HISS run on Ta2IrRu5Si4 (I4/mmm, No. 139) finished: theoretical band gap = 0.00 eV
HISS+SOC run on Cu2HfSe3 (P21/m), sheet, 2 layers finished: theoretical band gap = 1.43 eV
DFT-HSE06 run on Nb6Mn5Ru (001) (Immm, No. 71), 6.5 Å film finished: theoretical band gap = 0.00 eV
DFT-HSE06 run on Mg3RhCu2, (110) slab, about 9 Å thick, with Zn for the outermost Mg finished: theoretical band gap = 0.00 eV
PBEsol+D3(BJ) run on BeCdSSe (11-20) (P3m1, No. 156), 17.1 Å film finished: theoretical band gap = 1.32 eV
DFT-HSE06 run on UB12 (001) (Fm-3m, No. 225), 11.1 Å film finished: theoretical band gap = 0.00 eV; vs observed: bulk UB12 (Fm-3m): band gap = 0 eV (a metal, no gap)
DFT-HSE06 run on CaLaYAg (P4mm), (110) surface, 5.1 Å film finished: theoretical band gap = 0.00 eV
DFT-HSE06 run on Ta3In2Se6 (R32), (10-11) surface, 10.1 Å film finished: theoretical band gap = 0.00 eV
DFT-HSE06 run on Ni2CuAl4 (Amm2, No. 38) finished: theoretical band gap = 0.00 eV
r2SCAN+SOC run on YbAl2Si2 (P-3m1, No. 164) finished: theoretical band gap = 0.00 eV
DFT-HSE06 run on Zr2Te (C2/m, No. 12) finished: theoretical band gap = 0.00 eV
DFT-HSE06 run on Nb4MoGe3 (I4/mcm, No. 140) finished: theoretical band gap = 0.00 eV
DFT-HSE06 run on FePt2Ni6 (100) (C2/m, No. 12), 7.7 Å film finished: theoretical band gap = 0.00 eV
HSE06+D3(BJ) run on UO2F2 (R-3m, No. 166), isolated sheet, 4 layers finished: theoretical band gap = 5.01 eV
DFT-HSE06 run on RuPd5GeSi2 (Amm2), (110) surface, 6.9 Å film finished: theoretical band gap = 0.00 eV
DD-r2SCANH run on Mg2BiPO6 (Cmcm) finished: theoretical band gap = 6.43 eV
PBEsol+D3(BJ) run on SrAlO3 (Pm-3m, No. 221) finished: theoretical band gap = 0.00 eV
BLYP run on TaTiSi2 (11-20) (R-3m, No. 166), 7.1 Å film finished: theoretical band gap = 0.00 eV
DFT-HSE06 run on NiSe (P4_2/mnm, No. 136) finished: theoretical band gap = 0.00 eV
HSE12 run on LaZrPd2Sb2 (P-3m1), (10-10) surface, 7.9 Å film finished: theoretical band gap = 0.00 eV
DFT-HSE06 run on Cs2Zn2STe2 (C2/m, No. 12) finished: theoretical band gap = 2.34 eV
WC run on BaZnOS (110) (Pca2_1, No. 29), 10.2 Å film finished: theoretical band gap = 2.15 eV; vs observed: bulk BaZnOS (orthorhombic): band gap = 3.9 eV
HSE06+D3(BJ) run on HfTaS2Se2 (C2/m), sheet, 1 layer finished: theoretical band gap = 0.00 eV
DFT-PBEsol run on NiZnAs (001) (P4/nmm, No. 129), 5.5 Å film finished: theoretical band gap = 0.00 eV
DFT-HSE06 run on Pd5Ag4 (100) (I4/mmm, No. 139), 4.2 Å film finished: theoretical band gap = 0.00 eV
DFT-HSE06 run on Ti4CuAl3 (11-20) (R3m, No. 160), 4.3 Å film finished: theoretical band gap = 0.00 eV
DFT-PBEsol run on Ca4GeS5, (100) slab, about 9 Å thick (on the ordered crystal's own axes) finished: theoretical band gap = 2.08 eV
DFT-r2SCAN run on NbAu2Ag (P4/mmm, No. 123) finished: theoretical band gap = 0.00 eV
DFT-PBEsol run on MgLaCu2Ga2 (P-3m1, No. 164) finished: theoretical band gap = 0.00 eV
MS1 run on Sn2GeSiO8 (P2/m) finished: theoretical band gap = 2.14 eV
DFT-HSE06 run on CdSnO2 (110) (P2_1/m, No. 11), 8.3 Å film finished: theoretical band gap = 1.97 eV
optB86b-vdW run on HfO (P-62m, No. 189) finished: theoretical band gap = 0.00 eV